{"formula": "TaNbMo6", "sg": "Amm2", "xc": "r2SCAN", "average volume per atom [Å³ per atom]": 16.1}
{"formula": "Ba5P", "sg": "P4/mmm", "xc": "r2SCAN", "average volume per atom [Å³ per atom]": 52.9}
{"formula": "SrGa2PaI8", "sg": "P2/m", "xc": "r²SCAN+rVV10", "average volume per atom [Å³ per atom]": 43.1}
{"formula": "MgIn7", "sg": "Fm-3m", "xc": "r2SCAN", "average volume per atom [Å³ per atom]": 25.3}
{"formula": "YNi2", "sg": "P6/mmm", "expt.": "YNi2 (Fd-3m): volume = 15.04 Å³/atom (diffraction)", "xc": "r2SCAN", "average volume per atom [Å³ per atom]": 17.1}
{"formula": "CeEuCuTeSe2", "sg": "Cmcm", "xc": "r²SCAN+rVV10", "average volume per atom [Å³ per atom]": 27.6}
{"formula": "Bi3BS6", "sg": "Cmc21", "xc": "r2SCAN", "average volume per atom [Å³ per atom]": 23.3}
{"formula": "tetragonal CePdAl3", "xc": "r2SCAN", "average volume per atom [Å³ per atom]": 19.9}
{"formula": "Mg4PdBi", "sg": "C2/c", "xc": "r2SCAN", "average volume per atom [Å³ per atom]": 22.9}
{"formula": "Ce2AmN3", "sg": "Immm", "xc": "r2SCAN", "average volume per atom [Å³ per atom]": 16.1}
{"formula": "Ni8AlSi2", "sg": "Immm", "xc": "r2SCAN", "average volume per atom [Å³ per atom]": 11.0}
{"formula": "Ba8RhPd2Ag", "sg": "P2/m", "xc": "r2SCAN", "average volume per atom [Å³ per atom]": 45.4}
{"formula": "Li4Mn3Sb(PO4)4", "sg": "P1", "xc": "r²SCAN+U", "average volume per atom [Å³ per atom]": 11.5}
{"formula": "LaPtCuGa5", "sg": "Imm2", "xc": "r2SCAN", "average volume per atom [Å³ per atom]": 18.1}
{"formula": "La2MoC2", "sg": "Pnma", "xc": "r2SCAN", "average volume per atom [Å³ per atom]": 19.9}
{"formula": "CoPtS4", "sg": "P2/m", "xc": "r²SCAN+rVV10", "average volume per atom [Å³ per atom]": 16.3}
{"formula": "Na2CaPuBr8", "sg": "P2/m", "xc": "r²SCAN+rVV10", "average volume per atom [Å³ per atom]": 32.0}
{"formula": "Pd8AsP2", "sg": "Cm", "xc": "r2SCAN", "average volume per atom [Å³ per atom]": 15.0}
{"formula": "Rb3Bi2PuS6", "sg": "C2/m", "xc": "r²SCAN+rVV10", "average volume per atom [Å³ per atom]": 28.4}
{"formula": "ScNi4Cu", "sg": "F-43m", "xc": "r2SCAN", "average volume per atom [Å³ per atom]": 12.3}
{"formula": "ScAgGa2", "sg": "P4/mmm", "xc": "r2SCAN", "average volume per atom [Å³ per atom]": 17.5}
{"formula": "Ca2PbMgBr8", "sg": "P2/m", "xc": "r²SCAN+rVV10", "average volume per atom [Å³ per atom]": 31.4}
{"formula": "europium dibromide", "sg": "P-3m1", "xc": "r²SCAN+rVV10", "average volume per atom [Å³ per atom]": 35.3}
{"formula": "Ta6Nb5Rh", "sg": "Immm", "xc": "r2SCAN", "average volume per atom [Å³ per atom]": 17.6}